With r2SCAN+SOC, we obtain for C17H12ClNO5 (P-1) a valence-band spin-splitting energy of 0.00 meV, a spin-splitting parameter α of the valence band of 0.00 eV Å, a spin-splitting energy ΔE (CB) of 0.00 meV and a spin-splitting parameter α of the conduction band of 0.00 eV Å.
Calculations on C16H20N2OS (P-1) with HSE06 hybrid DFT yield a calculated direct band gap of 4.15 eV and a calculated electronic band gap Eg with SOC included of 4.07 eV.
With r2SCAN meta-GGA, we obtain for Ti3ZnC2 (P6_3/mmc) an Im ε_inter at ħω = 3 eV of 16 and an Im ε_inter at ħω = 5 eV of 12.
With r2SCAN+rVV10, we obtain for K3PrY2Te6 (C2/m) an electron DOS effective mass of 1.4 m₀, a Nc at room temperature of 4e+19 per cm³, an energy separation between the two lowest conduction bands of 0.22 eV, a hole mass of 0.55 m₀, a hole DOS mass mdh of 1.0 m₀ and an effective valence band density of states (300 K) of 2.5e+19 per cm³.
Calculations on Sr2Ir3AgSn4 (P-4m2) with r2SCAN meta-GGA yield an iridium 5d occupation number per atom of 8.3, a centroid of the occupied Ir 5d PDOS (EF = 0) of -2.38 eV, a silver 4d occupation number per atom of 9.8, a centroid of the occupied Ag 4d PDOS (EF = 0) of -5.56 eV, a tin 5s occupation number per atom of 1.5 and a centroid of the occupied Sn 5s PDOS (EF = 0) of -7.86 eV.
Calculations on CuFeAlO4 (P2_1) with r2SCAN+U yield a hole mass along the b-axis of 16 m₀ and a c-axis hole effective mass of 34 m₀.
Calculations on Y2ZrPt2 (P4/mbm) with r2SCAN meta-GGA yield an yttrium 4d occupation number per atom of 2.0, a centroid of the occupied Y 4d PDOS (EF = 0) of -2.24 eV, a zirconium 4d occupation number per atom of 3.0, a centroid of the occupied Zr 4d PDOS (EF = 0) of -2.18 eV, a platinum 5d occupation number per atom of 8.9 and a centroid of the occupied Pt 5d PDOS (EF = 0) of -3.78 eV.
With r2SCAN meta-GGA, we obtain for Sc3CuIn3Si2 (P-62m) an E_form of -0.5 eV per atom.
Calculations on In5P3S3 (Pmm2) with r2SCAN+rVV10 yield an E_form of -0.5 eV per atom.
With r2SCAN meta-GGA, we obtain for AgPtF6 (C2/c) a me* (20° from [101]) of 3.1 m₀.
With r2SCAN+rVV10, we obtain for RaThSb2 (R-3m) a valence-band separation Ev1 − Ev2 of 0.00 eV.
Calculations on Sc6NiRh5 (Immm) with r2SCAN meta-GGA yield an E_form of -1.0 eV per atom.
With r2SCAN meta-GGA, we obtain for Fr2IrF6 (I4/mmm) a cell volume per atom of 22 Å³ per atom.
Calculations on LiTl2MnBr5 (Cmc2_1) with r2SCAN+U+rVV10 yield an electron effective mass me* along the a direction of 0.39 m₀, a conduction-band effective mass along c of 0.57 m₀ and an electron mass parallel to the b-axis of 11 m₀.
With r2SCAN+rVV10, we obtain for SiF4 (I-43m) a cell volume per atom of 14 Å³ per atom. Experimentally, SiF4 (I-43m) has a volume of 15.83 Å³/atom (diffraction).
With HSE06 hybrid DFT, we obtain for Ag2Ni3F8 (C2/m) a maximum absolute local magnetic moment on Ni (atomic-sphere integration) of 1.75 μ_B.